{"formula": "tetragonal CrFe2GaC (chromium iron gallium carbide)", "sg": "P4/mmm, no. 123", "xc": "DFT (r2SCAN)", "density of states within about 0.4 eV of the Fermi energy [states/eV per atom]": 0.664, "spin polarisation near the Fermi level [%]": -30.27, "maximum site-projected spin moment [Bohr magnetons]": 2.234}
{"formula": "Y2RhGa3", "sg": "P63/mmc", "case": "(10-10) surface, 9.4 Å film", "xc": "hybrid DFT (HSE06)", "WF [eV]": 3.1}
{"formula": "tetragonal Cr-Ni-Zn compound Cr3Ni12Zn", "sg": "P4/mmm, no. 123", "case": "Pd at the Ni position (site 1 of 5), Pd doping level: 8.33%", "xc": "DFT (LDA)", "density of states within about 0.4 eV of the Fermi energy [states/eV per atom]": 1.248, "spin polarisation near the Fermi level [%]": 49.29, "total magnetization of the cell [Bohr magnetons]": 5.012, "maximum site-projected spin moment [Bohr magnetons]": 2.527}
{"formula": "orthorhombic ZrTi3N2 (zirconium titanium nitride)", "sg": "Amm2, no. 38", "case": "(010) slab, 6.9 Å thick film", "xc": "hybrid DFT (HSE06)", "density of states within about 0.2 eV of the Fermi energy [states/eV per atom]": 0.358}
{"formula": "monoclinic Ga2AsSb", "sg": "P2_1, no. 4", "case": "(100) slab, 11.4 Å thick film", "xc": "hybrid DFT (HSE06)", "remark": "doubtful: this k-mesh is coarse for a metal", "WF [eV]": 4.5}
{"formula": "monoclinic Li2CaY3S6 (lithium calcium yttrium sulfide)", "sg": "C2/m, no. 12", "xc": "DFT (r2SCAN)", "cell volume per atom [A^3/atom]": 21}
{"formula": "monoclinic TaNbMo2As8 (tantalum niobium molybdenum arsenide)", "sg": "Pm, no. 6", "xc": "DFT (PBEsol)", "density of states within about 0.4 eV of the Fermi energy [states/eV per atom]": 0.354, "GH [GPa]": 92.04, "Hill-averaged Young's modulus [GPa]": 228.8, "ω_max(Γ) of the simulation cell [cm-1]": 293.6, "energy of mixing ΔE_mix (reference states: NbMoAs4 and TaMoAs4, both in space group P2/m) [meV per atom]": 0.005, "Poisson's ratio (Voigt–Reuss–Hill average)": 0.243}
{"formula": "monoclinic Ni-Ag-Cu-Ir compound NiAg2Cu2Ir2", "sg": "Cm, no. 8", "xc": "MS-PBEl", "density of states within about 0.4 eV of the Fermi energy [states/eV per atom]": 1.100}
{"formula": "orthorhombic SiGe3C4", "sg": "Amm2, no. 38", "xc": "GFN1-xTB (tight binding)", "cell volume per atom [A^3/atom]": 13}
{"formula": "trigonal Co2Al2Si (cobalt aluminum silicide)", "sg": "P-3m1, no. 164", "case": "In at the Al position, 1 in every 12 substituted", "xc": "optB86b-vdW", "density of states within about 0.4 eV of the Fermi energy [states/eV per atom]": 0.592}
{"formula": "orthorhombic La-Pt-Cu compound La4Pt3Cu", "sg": "Pmm2, no. 25", "case": "neutral Pt vacancy (site 1 of 3), 32-atom supercell", "xc": "hybrid DFT (HSE06)", "density of states within about 0.4 eV of the Fermi energy [states/eV per atom]": 0.692}
{"formula": "monoclinic In2Ga4Te3Se3", "sg": "Cm, no. 8", "case": "sheet, thickness of 2 layers", "xc": "HSE06+D3(BJ)", "theoretical direct gap Eg,dir [eV]": 2.002}
{"formula": "monoclinic BaZrAs2O8", "sg": "C2/m, no. 12", "case": "Sn at the As position, 1 in every 8 substituted", "xc": "DFT (PBEsol)", "remark": "doubtful: two programs disagree under PBEsol", "substitutional energy [eV]": 2.4}
{"formula": "tetragonal Sn2TiO4 (tin titanium oxide)", "sg": "P4_2/mbc, no. 135", "case": "Sc at the Sn position, 1 in every 8 substituted", "measured": "Sn2TiO4 (P42/mbc): optical gap = 1.5 eV (roughly, the onset of the photovoltage, at an unstated temperature, by surface photovoltage spectroscopy, on a powder)", "xc": "hybrid DFT (HSE06)", "remark": "doubtful: the k-mesh, or the interpolation on it, may be too coarse", "theoretical maximum bandgap in the neighbourhood of the Fermi energy [eV]": 0.701}
{"formula": "orthorhombic Zn3MoN4 (zinc molybdenum nitride)", "sg": "Pmn2_1, no. 31", "case": "Si at the N position (site 2 of 3), 1 in every 16 substituted", "xc": "r2SCAN+rVV10", "total magnetization of the cell [Bohr magnetons]": 1, "maximum site-projected spin moment [Bohr magnetons]": 0.178}
{"formula": "orthorhombic KLaTi2O6 (potassium lanthanum titanium oxide)", "sg": "Imm2, no. 44", "case": "neutral antisite K on the La sublattice, 40-atom simulation cell, with respect to the elemental phases", "xc": "MACE-MPA-0 (machine-learned potential)", "E_f [eV]": 6.8}
{"formula": "Sr3GeO", "sg": "Imma", "case": "As substituting for Ge, 1 in 8", "xc": "DFT (PBEsol)", "substitutional energy [eV]": -0.7}
{"formula": "orthorhombic Mg-Sc-Zr compound MgScZr2", "sg": "Pmm2, no. 25", "xc": "DFT (r2SCAN)", "density of states within about 0.2 eV of the Fermi energy [states/eV per atom]": 0.899, "mean magnitude of the group velocity on the Fermi surface [10⁵ m/s]": 2.474}
{"formula": "monoclinic InGa3AsSb3", "sg": "Cm, no. 8", "case": "(010) slab, 5.5 Å thick film", "xc": "hybrid DFT (HSE06)", "density of states within about 0.2 eV of the Fermi energy [states/eV per atom]": 0.272}
{"formula": "Co4Pt5Cu", "sg": "P4/mmm", "xc": "AM05", "density of states within about 0.4 eV of the Fermi energy [states/eV per atom]": 1.086, "spin polarisation near the Fermi level [%]": -47.99, "maximum site-projected spin moment [Bohr magnetons]": 1.824}
{"formula": "hexagonal CrN2 (chromium nitride)", "sg": "P-6m2, no. 187", "case": "(11-20) slab, 8.0 Å thick film", "xc": "DFT (r2SCAN)", "remark": "doubtful", "WF [eV]": 3.3}
{"formula": "WTi2O6 (tungsten titanium oxide)", "case": "(10-10) film, around 13 Å in thickness, indices relative to the ordered structure's axes", "xc": "DFT (r2SCAN)", "density of states within about 0.2 eV of the Fermi energy [states/eV per atom]": 0.389, "spin polarisation near the Fermi level [%]": 61.85, "maximum site-projected spin moment [Bohr magnetons]": 0.850}
{"formula": "tetragonal Cd2SSe", "sg": "I4_1/amd, no. 141", "case": "neutral Cd vacancy, 32-atom simulation cell, with respect to the elemental phases", "xc": "DFT (PBEsol)", "E_f [eV]": 2.3}
{"formula": "monoclinic W-Mo-Pt compound W2Mo7Pt3", "sg": "Pm, no. 6", "case": "Hf at the Mo position (site 3 of 4), 1 in every 14 substituted", "xc": "hybrid DFT (HSE06)", "density of states within about 0.4 eV of the Fermi energy [states/eV per atom]": 0.646}